DFT results

crystal	space group	case	theory	remark	formation energy per atom [eV/atom]	measured
3R-Nb2CS2	-	-	optB88-vdW	doubtful: it includes the strain energy of another functional's geometry	-1.06	-
α-gallium germanium telluride	-	-	DFT (LDA)	doubtful: it includes the strain energy of another functional's geometry	-0.20	-
Nb2W3S5Se5	Cm	free-standing 2D crystal, 1L nanosheet	PBE+D3(BJ)	-	-0.75	-
Bi2CdS4	I-42d	-	PBE+D3(BJ)	doubtful: it includes the strain energy of another functional's geometry	-0.49	-
PbSn4Se5	I4/mmm	-	MACE-MPA-0 (machine-learned potential)	-	-0.46	-
BiSb3Se6	R3m	-	PBE+D3(BJ)	-	-0.30	-
CuAlTe2 (copper aluminum telluride)	I-42d	-	revPBE+D3(BJ)	doubtful: it includes the strain energy of another functional's geometry	-0.16	-
Ga8Se7S	Cm	free-standing 2D crystal, 1L nanosheet	PBE+D3(BJ)	-	-0.53	-
As2Se3 (arsenic selenide)	C2/m	free-standing 2D crystal, 1L nanosheet	revPBE+D3(BJ)	doubtful: it includes the strain energy of another functional's geometry	0.03	-
B27 titanium monosilicide	-	-	PET-OMAD-S (machine-learned potential)	-	-0.86	formation enthalpy -0.741 eV/atom (mass spectrometry)
Pb2TiSnO6	Fm-3m	-	revPBE	-	-1.77	-
ZrRuN2	R-3m	-	DFT (PBE)	doubtful: it includes the strain energy of another functional's geometry	-0.77	-
Sb8Se6Te3S3	-	sheet	PBEsol+D3(BJ)	doubtful: it includes the strain energy of another functional's geometry	-0.11	-
Hf2SSe2Te	Pm	sheet, 1 layer	rev-vdW-DF2	doubtful: it includes the strain energy of another functional's geometry	-1.27	-
InAl2N3	Cmc21	-	DFT (PBEsol)	-	-0.96	-
Zr2Se3Te	Cm	free-standing 2D crystal, 1L nanosheet	DFT (PBE)	doubtful: it includes the strain energy of another functional's geometry	-1.24	-